Computed values

- Fe₃Pt₂Ni (P3m1, #156): OFR2 D(E) averaged from about 0.2 eV below to about 0.2 eV above E_F 0.972 states/eV per atom, DOS spin polarization near E_F -63.03 %, largest on-site spin moment 2.950 μ_B
- ScAu₆Zn (C2/m, #12), C2/m ordering: HSE12s (remark: doubtful: it includes the strain energy of another functional's geometry) energy relative to the P4/mmm ordering 2.246 meV/atom
- Li₃CoC₄ (Immm, #71): SevenNet-0 (machine-learned potential) B_0 60 GPa
- ZrTeClI (R3m, #160): rVV10 electron band mass 0.80 m0
- Co₂PtAl₃ (Cmmm, #65): r2SCAN+rVV10 average volume per atom 12.3 Å^3/atom
- In₃GaPSb₃ (Pm, #6), fixed In₃GaAsSb₃ cell: r2SCAN meta-GGA mean nearest-neighbor separation 2.646 Å, average nearest-neighbor distance at the 4-coordinate P site 2.587 Å
- ZnBi₂O₄ (C2/m, #12): HSE06 hybrid DFT enthalpy of formation -1.05 eV per atom
- MnFe₃Co₂ (Pm, #6): MEAM (force field) G_H 56.73 GPa, aggregate Young's modulus Y (VRH) 154.8 GPa, Poisson's ratio from the Hill-averaged bulk and shear moduli 0.364, aggregate compressional wave velocity V_P 5.708 km s⁻¹, polycrystalline shear wave velocity 2.637 km s⁻¹, θ_D^el 391.3 K
- ZnHg₂SSe₂ (P3m1, #156), external pressure of 3 GPa: r2SCAN meta-GGA volumetric strain -3.631 %
- Pb₄TiRuO₈ (Cmmm, #65): r2SCAN meta-GGA density 9.235 g/cm3, mean nearest-neighbor separation 2.127 Å, unit-cell edge length a 5.597 Å, b 12.79 Å, unit-cell edge length c 5.557 Å, average nearest-neighbor distance at the 9-coordinate Pb site 2.731 Å
- MgHgSi2As4 (C2): PET-OMAD-S (machine-learned potential) average volume per atom 23.6 Å^3/atom
- In₂GaSbAs₄ (I4̄2m, #121): r2SCAN meta-GGA density 5.287 g/cm3, mean nearest-neighbor separation 2.549 Å, unit-cell edge length a 6.210 Å, unit-cell edge length c 11.74 Å, average nearest-neighbor distance at the 4-coordinate Sb site 2.802 Å
- CaLiSeF (P4/nmm, #129): RPA@r2SCAN (remark: doubtful: it includes the strain energy of another functional's geometry) enthalpy of formation -2.66 eV per atom
- SrCu2S2 (I4/mmm): r2SCAN meta-GGA θ_D^el 302.0 K
- In₂TeSe (P6₃mc, #186): rev-vdW-DF2 elastic stiffness constant C44 7.50 GPa, Poisson's ratio from the Hill-averaged bulk and shear moduli 0.275
- CdZn₃O₄ (R3̄m, #166): AK13 electron band mass 0.22 m0
- Mg₆FeCoC₈ (P1̄, #2): BEEF-vdW (remark: doubtful: it includes the strain energy of another functional's geometry) enthalpy of formation 0.16 eV per atom
- Au₃Cu (I4/mmm, #139): r2SCAN meta-GGA D(E) averaged from about 0.2 eV below to about 0.2 eV above E_F 0.262 states/eV per atom, avg. Fermi velocity v_F 11.98 10⁵ m/s, G_H 17.17 GPa, aggregate Young's modulus Y (VRH) 49.67 GPa, ΔE relative to Pm3̄m 4.03 meV/atom, Poisson's ratio from the Hill-averaged bulk and shear moduli 0.447
- TaMo2Se2Te4 (P3m1): HSE06 hybrid DFT D(E) averaged from about 0.2 eV below to about 0.2 eV above E_F 0.299 states/eV per atom
- lead metagermanate (PbGeO₃) (Pmmn, #59): r2SCANh calculated bandgap energy 3.64 eV [experiment: PbGeO3 (phase not stated): optical gap = 3.94 eV (powder, nanostructure, flower-like microstructures of nanorods 100-300 nm wide, optical absorption edge)]
- C₆H₁₆O₄P₂ (P1̄, #2), external pressure of 2 GPa: rVV10 (remark: doubtful) hole effective mass (harmonic mean over directions) 1.476 m0
- CoIn₂ (Fm3̄m, #225): DFT (PBEsol) average volume per atom 19.0 Å^3/atom [experiment: CoIn2 (Fddd): volume = 18.46 Å³/atom (diffraction)]
- SbAs₃Se₆ (P2₁/m, #11), uniaxial strain ε = +1.6% along [100]: PET-OMAD-S+D3(BJ) (machine-learned potential) average volume per atom 22.7 Å^3/atom
- Zr6NO (R-3): r2SCAN meta-GGA (remark: without LO-TO splitting) highest Γ-point phonon frequency 497 cm^-1